Simulation summary

ferroelectric Sn$_{2}$P$_{2}$S$_{6}$ by DFT-LDA => average volume per atom 21.1 Å³ per atom [measured: volume 22.86 Å³/atom (diffraction)]
orthorhombic Tl$_{3}$PS$_{4}$ (Pnma) by LAK => average volume per atom 29.7 Å³ per atom [measured: volume 26.53 Å³/atom (diffraction)]
CeB6 (Pm-3m) by r²SCAN+D3 => average volume per atom 9.9 Å³ per atom [measured: volume 10.16 Å³/atom (338 K, diffraction)]
beta-brass (CuZn) by revPBE => average volume per atom 13.4 Å³ per atom [measured: volume 12.77 Å³/atom (diffraction)]
orthorhombic TlTaS$_{3}$ (Pnma) by DFT (r2SCAN) => average volume per atom 23.8 Å³ per atom [measured: volume 22.97 Å³/atom (diffraction)]
Heusler Rh$_{2}$MnSn (Fm$\bar{3}$m) by PBE0 => average volume per atom 15.3 Å³ per atom [measured: volume 15.20 Å³/atom (diffraction)]
monoclinic Ba$_{3}$V$_{4}$O$_{13}$ (C2/c) by DFT (PBE) (remark: it relaxed far from the starting structure) => average volume per atom 17.6 Å³ per atom [measured: volume 16.68 Å³/atom (diffraction)]
monoclinic NaSbS$_{2}$ (C2/c) by DFT (PBEsol) => average volume per atom 23.2 Å³ per atom [measured: NaSbS2 (P-1): volume 23.95 Å³/atom (diffraction)]
monoclinic K$_{3}$Ta$_{2}$AsSe$_{11}$ (Cc) by PBE0 => average volume per atom 29.6 Å³ per atom [measured: volume 27.78 Å³/atom (diffraction)]
diamond cubic Si (Fd-3m) by r²SCANh => average volume per atom 20.1 Å³ per atom [measured: volume 20.02 Å³/atom (diffraction)]
cubic ZnCr$_{2}$O$_{4}$ (Fd$\bar{3}$m) by r²SCAN+D3 => average volume per atom 10.2 Å³ per atom [measured: volume 10.32 Å³/atom (298 K, diffraction)]
covellite CuS (P6$_{3}$/mmc) by DFT (PBEsol) => average volume per atom 16.3 Å³ per atom [measured: volume 16.97 Å³/atom (diffraction)]